Computed values

an optimally tuned hybrid with spin-orbit coupling predicts that PbBiO2Cl (Cmcm) (on the r2SCAN structure) has a calculated minimum direct energy gap of 3.18 eV. When PbBiO2Cl (Cmcm) is measured, the optical gap is 2.45 eV (at an unstated temperature, by diffuse reflectance, on a powder).
B3LYP gives Ba4Ru3O10 (Cmce) a calculated minimum direct energy gap of 1.89 eV.
r2SCAN, corrected for spin-orbit coupling predicts that Bi2Ge3O9 (P63/m) has a calculated minimum direct energy gap of 3.56 eV.
HISS predicts that filled skutterudite CeFe4P12 (Im-3) (on the r2SCAN structure) has a calculated minimum direct energy gap of 1.68 eV. Experimentally, CeFe4P12 (Im-3) has a band gap of 0.13 eV (filled skutterudite, single crystal, fit to activated behaviour).
revPBE predicts that Ba3Gd2P4S16 (Pbcn) has a calculated minimum direct energy gap of 1.47 eV.
DD-RSH-CAM with spin-orbit coupling gives K3B6O10Br (R3m) (using the r²SCAN-relaxed structure) a calculated minimum direct energy gap of 8.70 eV.
HSE06, corrected for spin-orbit coupling predicts that tellurium(IV) chloride (C2/c) (remark: it relaxed far from the starting structure) has a calculated minimum direct energy gap of 3.91 eV.
PBE+D3 gives Na2ZnSn2S6 (Fdd2) a calculated minimum direct energy gap of 1.74 eV. When it is measured, the band gap is 2.71 eV (orthorhombic).